First-principles data

Formula	Symmetry	Method	Remark	Result	measured
Ca3La2	C2/m	r2SCAN	-	mean density of states in a window of roughly ±0.4 eV centred on EF 1.271 states/eV per atom	-
K2InGaH4	Amm2	rSCAN	doubtful	hole conductivity effective mass (directional harmonic mean) 0.176 m_0	-
3R-AgGaO2	-	PET-OMAD-S (machine-learned potential)	-	V/N 11.9 Å3/atom	AgGaO2 (Pna21): volume = 13.59 Å³/atom (293 K, diffraction)
Ba2AuN	R-3m	r2SCAN	-	crystal density 7.151 g/cc; mean nearest-neighbour distance 2.933 angstrom; lattice parameter along the a axis 4.064 angstrom; unit cell dimension c 23.65 angstrom; mean bond length between the Ba site and its 3 nearest neighbours 2.779 angstrom	-